DFT results

We ran PBEsol on Ga2AlAs3 (Cc) and found that its volume per atom is 22.8 Å³/atom.

When ordered Cd0.5Zn0.5S (Pmn21) is calculated with WC, the volume per atom is 21.8 Å³/atom.

In experiments on VN (Fm-3m), the volume is 8.77 Å³/atom (diffraction). We ran PBEsol on VN (P63/mmc) and found that its volume per atom is 8.3 Å³/atom.

When ordered Hf0.5Zr0.5O2 (I41/a) (uniaxial strain ε = +0.5% along [001]) is calculated with SevenNet-l3i5 (machine-learned potential), the volume per atom is 11.6 Å³/atom.

When ordered SnZr0.5Ti0.5O3 (Amm2) (-0.75% biaxial strain parallel to (001)) is calculated with r2SCAN, the volume per atom is 13.7 Å³/atom.

Experimentally, unstrained S (Fddd) has a volume of 25.76 Å³/atom (298 K, diffraction). When S (P3221) (-1.5% uniaxial strain along [1-100]) is calculated with PBE+D3(BJ), the volume per atom is 23.2 Å³/atom.

When unstrained SiC (P3m1) is measured, the volume is 10.34 Å³/atom (diffraction). When 21R-SiC (R3m) (uniaxial strain ε = -1% along [0001]) is calculated with PBEsol, the volume per atom is 10.3 Å³/atom.

In the lab, unstrained Ge (Fd-3m) shows a volume of 22.63 Å³/atom (diffraction). When R8 Ge (+1.6% biaxial strain parallel to (0001)) is calculated with PBE, the volume per atom is 22.1 Å³/atom.

We ran WC on CaMg2PBi (P3m1) and found that its volume per atom is 25.5 Å³/atom.

When Hf3Ti2N5 (I4/mmm) is calculated with PET-OMat-S (machine-learned potential), the volume per atom is 11.0 Å³/atom.

Experiment gives Bi2Pd (I4/mmm) a volume of 24.46 Å³/atom (diffraction). When tetragonal Bi2Pd is calculated with LDA, the volume per atom is 23.4 Å³/atom.

When TaW2MoSe8 (P-6m2) is calculated with PBE+D3(BJ), the volume per atom is 20.1 Å³/atom.

We ran Stillinger-Weber (force field) on Hg4CdSeTe4 (R3m) and found that its volume per atom is 32.6 Å³/atom.

We ran PBE+U on Na3V2FeO6 (C2/m) and found that its volume per atom is 11.0 Å³/atom.

When CoNi3Al4 (P4/mmm) (at 6 GPa) is calculated with rSCAN, the volume per atom is 11.2 Å³/atom.

We ran PBEsol on PbTi2SiO8 (P3m1) (at 1 GPa) and found that its volume per atom is 23.9 Å³/atom.